- Ge₂Sn₄Se₅Te (P3m1, No. 156), (112̄0) biaxial strain, ε = -1%: HSE06 hybrid DFT calculated Eg^dir 0.443 eV
- Ca₂PF (Pmmn, No. 59), (001) biaxial strain, ε = +1%: evGW0@r2SCAN calculated Eg^dir 2.718 eV
- ZnTe (F-43m), +4.5% shear strain between [001] and [110]: HSE06 hybrid DFT calculated Eg^dir 2.061 eV; vs experiment: unstrained ZnTe (F-43m): band gap 2.26 eV (bulk)
- hexagonal Al₄SiC₄, +3% strain along the [11̄00] axis, no transverse cell relaxation: DFT (PBEsol) calculated Eg^dir 1.600 eV; vs experiment: unstrained Al4SiC4 (hexagonal wurtzite-type Al4SiC4, P63mc): smallest direct gap 3.2 eV (phase modulated spectroscopic ellipsometry)
- CsSrBiBr₆ (P312, No. 149), (112̄0) biaxial strain, ε = -1.6%: HISS calculated Eg^dir 4.793 eV
- InGa2AlSb2As2 (Cm), -3% uniaxial strain along [001]: DFT-LDA (remark: doubtful: the gap is so narrow that the bands may be crossed or inverted) calculated Eg^dir 0.120 eV
- ordered ZnS₀.₄Se₀.₂Te₀.₄ (R3m, No. 160), +0.5% uniaxial deformation along [11̄00]: HSE06 hybrid DFT calculated Eg^dir 1.275 eV, energy difference ΔE with respect to the unstrained lattice 0.142 meV per atom, uniaxial tensile stress (negative in compression) 0.377 GPa
- RbSrRhF₆ (P312, No. 149): HSE06 hybrid DFT calculated Eg^dir 4.497 eV
- Cd3BiI3 (Pm): DFT-LDA calculated Eg^dir 0.165 eV
- Al₄NPAs₂ (P4̄2m, No. 111): HSE06 hybrid DFT calculated Eg^dir 0.690 eV, G_VRH 56.87 GPa, VRH-averaged elastic modulus E 143.4 GPa, elastic stiffness c11 153.8 GPa, elastic stiffness c12 72.89 GPa, elastic stiffness c13 73.18 GPa
- Ga₃Al₃As₂Sb₄ (P3m1, No. 156): TASK (remark: doubtful: the gap is so narrow that the bands may be crossed or inverted) calculated Eg^dir 0.091 eV
- KCuO (I4/mmm): HISS calculated Eg^dir 3.471 eV
- ZnGa₂SiN₄ (I4̄2m, No. 121): DD-r2SCANH+SOC calculated Eg^dir 4.529 eV
- CdSnO₃ (P2₁/m, No. 11), -2.25% uniaxial deformation along [010]: HSE06 hybrid DFT calculated Eg^dir 2.434 eV; vs experiment: unstrained CdSnO3 (Pnma): band gap 3.0 eV (powder)
- SrNbNO₂ (I4cm, No. 108), +1% uniaxial deformation along [110]: HSE06 hybrid DFT calculated Eg^dir 2.854 eV, energy difference ΔE with respect to the unstrained lattice 1.021 meV per atom, uniaxial tensile stress (negative in compression) 2.431 GPa; vs experiment: unstrained SrNbNO2 (perovskite, I4/mcm): band gap 1.8 eV (powder, UV-vis diffuse reflectance spectroscopy)
- K5H4F (R-3m): AM05 calculated Eg^dir 3.570 eV
- Hg₂Zn₄TeSSe₄ (C2, No. 5), [100]–[010] shear strain: +1.2%: DD-r2SCANH calculated Eg^dir 1.438 eV
- La₂CN₂O₂ (P3̄m1, No. 164), keeping the Y₂CN₂O₂ lattice: DD-PBE0 calculated Eg^dir 6.185 eV
- InS (R3̄m, No. 166): HSE06 hybrid DFT calculated Eg^dir 1.643 eV; vs experiment: InS (β, orthorhombic): smallest direct gap 2.58 eV
- Cs₂FBr (R3̄m, No. 166): SG4 calculated Eg^dir 4.495 eV
- ordered CaHg₀.₅Zn₀.₅S₂ (R3m, No. 160): GW (G0W0 from HSE06) calculated Eg^dir 2.357 eV
- MgCu₂GeTe₄ (I4̄2m, No. 121): HSE06 hybrid DFT calculated Eg^dir 1.011 eV
- ordered In₀.₈Ga₀.₂P (R3m, No. 160): GW (G0W0 from r2SCAN) calculated Eg^dir 1.352 eV; vs experiment: In0.8Ga0.2P (alloy, F-43m): band gap 1.54 eV (single crystal, 300 K, direct, absorption)
- K₂Li₂PtO₄ (C2/m, No. 12), -0.5% uniaxial deformation along [001]: mBJ calculated Eg^dir 2.389 eV